{"formula": "Al4PAs3", "sg": "Cm", "xc": "HSE06", "calculated VBM–CBM gap [eV]": 2.40}
{"formula": "Y₄SbO₄Cl", "sg": "C2/m, no. 12", "xc": "SevenNet-l3i5 (machine-learned potential)", "formation energy from the elements [eV per atom]": -2.90}
{"formula": "ytterbium", "sg": "P6₃/mmc, no. 194", "xc": "PBEsol", "remark": "doubtful: it includes the strain energy of another functional's geometry", "ΔE vs. BCC [meV/atom]": 9.32}
{"formula": "copper aluminum ditelluride", "sg": "R-3m, no. 166", "xc": "PBE", "formation energy from the elements [eV per atom]": -0.14}
{"formula": "CdBeNCl", "sg": "P3m1, no. 156", "case": "under 10 GPa", "xc": "PBEsol", "volumetric change [%]": -13.35}
{"formula": "In₂NSb", "sg": "P3m1, no. 156", "xc": "PBEsol", "volumetric mass density [g/cc]": 6.467, "mean nearest-neighbour distance [Å]": 2.340, "a [Å]": 3.878, "unit-cell parameter c [Å]": 7.203, "avg. NN distance at the Sb site (4 neighbors) [Å]": 2.810}
{"formula": "GaSc₃N₄", "sg": "Cmmm, no. 65", "xc": "PBEsol", "Debye temperature derived from elastic moduli [K]": 777.9}
{"formula": "θ-Ni2Si", "sg": "P63/mmc", "xc": "LAK", "N(E) within ~0.2 eV of EF [states/eV per atom]": 0.563}
{"formula": "HfPtS2Te2", "case": "sheet, +1% uniaxial strain in its plane, at right angles to a shortest lattice vector", "xc": "r²SCAN", "remark": "doubtful", "work function φ [eV]": 4.52}
{"formula": "InYSc₂O₆", "sg": "R3, no. 146", "case": "+0.5% isotropic strain within the (0001) plane", "xc": "r²SCAN", "remark": "doubtful", "directionally averaged hole effective mass (harmonic mean) [m₀]": 2.940}
{"formula": "PtHfSi₂", "sg": "Pmc2₁, no. 26", "xc": "r²SCAN", "average volume per atom [Å³ per atom]": 16.5}
{"formula": "zirconium disulfide", "case": "2D sheet, uniaxial Δa/a0 = +0.75%, with a the shortest lattice vector", "xc": "LDA", "electron affinity [eV]": 5.58}
{"formula": "LiK₃O₂", "sg": "Pn-3m, no. 224", "case": "under 12 GPa", "xc": "PET-OMat-S (machine-learned potential)", "average volume per atom [Å³ per atom]": 16.0}
{"formula": "rock salt silver fluoride", "case": "uniaxially strained by -1.2% along [001]", "xc": "optB88-vdW", "ΔE vs. the undeformed cell [meV/atom]": 0.276, "axial stress under uniaxial loading (tensile positive) [GPa]": -0.502}
{"formula": "SrBa₂Si₆N₂O₁₂", "sg": "P3, no. 143", "xc": "PBEsol", "average electron effective mass [m₀]": 0.47}
{"formula": "SnSiO₄", "sg": "P2, no. 3", "case": "+2% strain along [010], no Poisson relaxation", "xc": "PBEsol", "average electron effective mass [m₀]": 0.47}
{"formula": "Al₂FeLaO₆", "sg": "P4/mmm, no. 123", "xc": "MACE-MPA-0 (machine-learned potential)", "average volume per atom [Å³ per atom]": 10.6}
{"formula": "α-cesium tin bromide", "case": "+0.5% isotropic strain within the (110) plane", "xc": "LDA", "ΔE vs. the undeformed cell [meV/atom]": 0.227, "mean biaxial stress (tension positive) [GPa]": 0.193}
{"formula": "TiSi2O6", "sg": "C222", "case": "at 12 GPa", "xc": "PBE", "volumetric mass density [g/cc]": 2.543, "mean nearest-neighbour distance [Å]": 1.625}
{"formula": "B2 RuTi", "xc": "PBEsol", "formation energy from the elements [eV per atom]": -0.74, "lab value": "formation enthalpy = -154 kJ/mol (calorimetry)"}
{"formula": "CdBrI", "case": "2D sheet, biaxial strain ε∥ = -0.8%", "xc": "r²SCAN", "remark": "doubtful", "ionization energy [eV]": 6.78}
{"formula": "In₂ScY₃N₆", "sg": "Pmmm, no. 47", "case": "+3% isotropic strain within the (001) plane", "xc": "r²SCAN", "average volume per atom [Å³ per atom]": 14.2}
{"formula": "Co₂SrAs₂", "sg": "I4/mmm, no. 139", "xc": "SevenNet-l3i5 (machine-learned potential)", "average volume per atom [Å³ per atom]": 18.4}
{"formula": "ScGaN₂", "sg": "P3m1, no. 156", "xc": "PBE", "remark": "without LO-TO splitting", "ω_max(Γ) [cm^-1]": 601}
{"formula": "MnNbB₄", "sg": "Pmmm, no. 47", "case": "+3% strain along [010], no Poisson relaxation", "xc": "PBEsol", "mean nearest-neighbour distance [Å]": 1.935, "shortest Mn–neighbor distance in the first coordination shell [Å]": 2.354, "first-shell Mn bond distance (max.) [Å]": 2.383}
{"formula": "Cd₃Y", "sg": "Fm-3m, no. 225", "case": "under 3 GPa", "xc": "PBEsol", "N(E) within ~0.2 eV of EF [states/eV per atom]": 0.310, "mean magnitude of the group velocity on the Fermi surface [10⁵ m/s]": 8.538}
{"formula": "Ba2ZrSnO6", "sg": "P4/mmm", "case": "+2.4% biaxial strain in the (110) plane", "xc": "PBEsol", "remark": "without LO-TO splitting", "ω_max(Γ) [cm^-1]": 744}
{"formula": "AlGaNi₆", "sg": "P4/mmm, no. 123", "case": "+2% isotropic strain within the (001) plane", "xc": "PET-OMat-S (machine-learned potential)", "average volume per atom [Å³ per atom]": 11.5}
{"formula": "InSbSe₂Te", "case": "2D sheet", "xc": "r²SCAN", "remark": "doubtful", "ionization energy [eV]": 5.83}
{"formula": "SnCuAg₂", "sg": "P2₁/m, no. 11", "case": "-2.25% isotropic strain within the (010) plane", "xc": "SCAN", "calculated VBM–CBM gap [eV]": 0.00}
{"formula": "Mo₅TaN₆", "sg": "C2/m, no. 12", "case": "uniaxially strained by -1.2% along [010]", "xc": "PBE", "calculated VBM–CBM gap [eV]": 0.00}
{"formula": "CoFe", "sg": "P-3m1", "case": "-1% biaxial strain in the (10-10) plane", "xc": "PBEsol", "remark": "doubtful", "average volume per atom [Å³ per atom]": 10.1, "lab value": "unstrained CoFe (Pm-3m): volume = 11.66 Å³/atom (diffraction)"}